[r2SCAN] LaIrP (space group I4_1md, #109): volume = 20.6 Å³/atom
[r2SCAN+rVV10] Ba2InSbO6 (space group Fm-3m, #225): volume = 14.1 Å³/atom
[r2SCAN] Mg2ZnP2 (space group P3m1): volume = 18.3 Å³/atom
[HSE06] Bi2Mg4O9 (space group P-3c1): volume = 11.4 Å³/atom
[r2SCAN] HfO2 (space group Pbcn, #60): volume = 12.2 Å³/atom; vs experiment: HfO2 (P21/c): volume = 11.53 Å³/atom (diffraction)
[r2SCAN] Zr2GeTe (space group P63/mmc): volume = 22.7 Å³/atom
[r2SCAN] MoCr7 (space group R-3m, #166): volume = 13.3 Å³/atom
[r2SCAN+rVV10] LiRhPb4 (space group I4/mcm, #140): volume = 23.4 Å³/atom
[HSE06] MgGe2O5 (space group Pbam): volume = 10.1 Å³/atom
[r2SCANh] ordered Zr0.75Ti0.25O2 (space group P1, #1): volume = 11.4 Å³/atom
[r2SCAN] Sr6GaN5 (space group P6_3/mcm, #193): volume = 20.9 Å³/atom; vs experiment: volume = 20.85 Å³/atom (173 K, diffraction)
[r2SCAN+rVV10] KCuZnTe2 (space group Cm, #8), non-spin-polarized: volume = 26.7 Å³/atom
[r2SCAN] Sc2Pd3Si2 (space group Pbam): volume = 16.1 Å³/atom
[HSE06] ZnIn2Te4 (space group I-4, #82): volume = 34.4 Å³/atom
[r2SCAN] Zn2TiON2 (space group Cmc2_1, #36): volume = 12.1 Å³/atom
[r2SCAN] La2B3C2 (space group Cmmm, #65): volume = 14.1 Å³/atom
[LDA] MnP-type RhAs: volume = 15.0 Å³/atom; vs experiment: volume = 15.09 Å³/atom (diffraction)
[r2SCAN+rVV10] BaSb2O6 (space group P-31m): volume = 15.6 Å³/atom; vs experiment: volume = 15.59 Å³/atom (294 K, diffraction)
[r2SCAN] Y3SbSe2 (space group Immm, #71): volume = 25.9 Å³/atom
[r2SCANh] Cu2ZnSiTeSe3 (space group Cm): volume = 22.4 Å³/atom
[r2SCAN+rVV10] Zn2GeSe4 (space group I-4, #82): volume = 23.4 Å³/atom
[r2SCAN+rVV10] TaW3 (space group Immm, #71): volume = 16.2 Å³/atom
[r2SCAN+rVV10] Tl2MnCl4 (space group P21/m): volume = 28.5 Å³/atom
[r2SCAN] Ba2GeP2 (space group P2_1/c, #14): volume = 30.0 Å³/atom